Simulation summary

1. HfSeTe [Cm]: r²SCAN+D3(BJ) unit-cell edge length a 33.45 Å, b-axis length 3.861 Å, unit-cell parameter c 6.570 Å
2. Al3 Ga5 P8 [Pm, #6]: DFT (r2SCAN) unit-cell edge length a 6.688 Å, b-axis length 3.865 Å, unit-cell parameter c 12.81 Å
3. Al2 As3 In1 [Cc, #9]: DFT (r2SCAN) unit-cell edge length a 7.116 Å, b-axis length 12.35 Å, unit-cell parameter c 7.106 Å
4. Co2AgSb4 [C2/m]: DFT-PBEsol unit-cell edge length a 7.294 Å, b-axis length 4.214 Å, unit-cell parameter c 9.259 Å, ρ 8.622 g cm⁻³, mean nearest-neighbour distance 2.630 Å, average nearest-neighbor distance around Co (CN = 8) 2.653 Å
5. Ni3AgCu2Sn2 [P-4m2], Zn substituting for Ag, 1 in 4: DFT (r2SCAN) unit-cell edge length a 3.863 Å, unit-cell parameter c 7.431 Å, ⟨d⟩ from the doped site to its 12 NNs 2.704 Å, change in average atomic volume -0.705 %
6. Rb3AuBr2 [I4/mmm], Cs substituting for Rb (next to 4 Au and 2 Br), 1 in 15: DFT (r2SCAN) unit-cell edge length a 4.919 Å, unit-cell parameter c 20.92 Å, ⟨d⟩ from the doped site to its 6 NNs 3.561 Å, change in average atomic volume 0.945 %
7. P2 Sn1 Zn1 [Fdd2, #43]: hybrid DFT (HSE06) unit-cell edge length a 8.014 Å, b-axis length 8.016 Å, unit-cell parameter c 11.34 Å, ρ 4.487 g cm⁻³, mean nearest-neighbour distance 2.427 Å, average nearest-neighbor distance around Sn (CN = 4) 2.513 Å [observed: P2 Sn1 Zn1 (chalcopyrite, I-42d): density 4.527 g/cm³ (X-ray)]
8. Co7 Fe1 [P-6m2, #187], Al substitutional on Co (Al_Co) (site 3 of 4), 14.3% Al doping: DFT (r2SCAN) unit-cell edge length a 2.530 Å, unit-cell parameter c 16.28 Å, ⟨d⟩ from the doped site to its 12 NNs 2.532 Å, change in average atomic volume 4.270 %
9. Pb4S3Se [R-3m]: DFT (r2SCAN) unit-cell edge length a 4.261 Å, unit-cell parameter c 41.72 Å
10. Cu1 Sb2 Tb1 [P4/nmm, #129]: DFT-PBEsol unit-cell edge length a 4.281 Å, unit-cell parameter c 9.530 Å, ρ 8.861 g cm⁻³, mean nearest-neighbour distance 2.857 Å, minimum atomic pair distance r_min 2.632 Å [observed: a = 4.253, c = 9.879 Å (diffraction)]
11. Cd1 Te2 Zn1 [R3m, #160], Sb substitutional on Zn (Sb_Zn), 1 in every 7 substituted: DFT (r2SCAN) unit-cell edge length a 4.527 Å, unit-cell parameter c 22.04 Å, ⟨d⟩ from the doped site to its 4 NNs 3.085 Å, change in average atomic volume 2.461 %
12. Mo1 W6 [Fmmm, #69]: DFT (r2SCAN) unit-cell edge length a 3.164 Å, b-axis length 4.481 Å, unit-cell parameter c 31.35 Å
13. Mg1 Ni2 Si2 [I4/mmm, #139], Zn substitutional on Si (Zn_Si), 1 in every 10 substituted: DFT (r2SCAN) unit-cell edge length a 3.792 Å, unit-cell parameter c 9.656 Å, ⟨d⟩ from the doped site to its 5 NNs 2.381 Å, change in average atomic volume 0.413 %
14. Al1 C1 N1 Si1 [P3m1, #156]: DFT (r2SCAN) unit-cell edge length a 3.091 Å, unit-cell parameter c 5.022 Å
15. Ca2Pd3AgSb4 [P-4m2]: DFT (r2SCAN) unit-cell edge length a 4.521 Å, unit-cell parameter c 11.30 Å
16. Sn1 Ti2 [P63/mmc, #194], Al substitutional on Sn (Al_Sn), 1 in every 12 substituted: DFT (r2SCAN) unit-cell edge length a 4.714 Å, unit-cell parameter c 5.615 Å, ⟨d⟩ from the doped site to its 11 NNs 2.877 Å, change in average atomic volume -0.746 %
17. Ga1 Pt1 S1 [P21, #4]: DFT (r2SCAN) unit-cell edge length a 6.079 Å, b-axis length 6.078 Å, unit-cell parameter c 6.180 Å, ρ 9.496 g cm⁻³, mean nearest-neighbour distance 2.383 Å, β (conventional cell) 114.6 °
18. B1 Be2 F2 Fr1 O3 [R32, #155], Br substitutional on O (Br_O), 1 in every 12 substituted: DFT (r2SCAN) unit-cell edge length a 4.588 Å, unit-cell parameter c 23.18 Å, average nearest-neighbor distance at the doped site 1.938 Å, change in average atomic volume 10.73 %
19. Ca2Al2O5 [Ima2], Cu substituting for Ca, 1 in 8: hybrid DFT (HSE06) unit-cell edge length a 14.20 Å, b-axis length 5.382 Å, unit-cell parameter c 5.241 Å, ⟨d⟩ from the doped site to its 7 NNs 2.297 Å, change in average atomic volume -1.399 %
20. As1 Ca2 Cd1 Sb1 [Cmc21, #36]: hybrid DFT (HSE06) unit-cell edge length a 4.444 Å, b-axis length 16.60 Å, unit-cell parameter c 7.627 Å, ρ 4.595 g cm⁻³, mean nearest-neighbour distance 2.852 Å, minimum atomic pair distance r_min 2.700 Å
21. Hf1 V4 Zr1 [F-43m, #216]: DFT-PBEsol unit-cell edge length a 7.236 Å
22. Cd1 Mg2 Se3 [Cc, #9], As substitutional on Se (As_Se) (site 3 of 3), 16.7% As doping: DFT (r2SCAN) unit-cell edge length a 7.489 Å, change in average atomic volume 0.476 %
23. L12 MnNi3 [Pm-3m], Sn substituting for Ni, 1 in 24: DFT (r2SCAN) unit-cell edge length a 3.581 Å, ⟨d⟩ from the doped site to its 12 NNs 2.613 Å, change in average atomic volume 2.756 %
24. HfTi2SnS8 [P2/m]: r²SCAN+D3(BJ) unit-cell edge length a 6.155 Å, b-axis length 3.527 Å, unit-cell parameter c 11.59 Å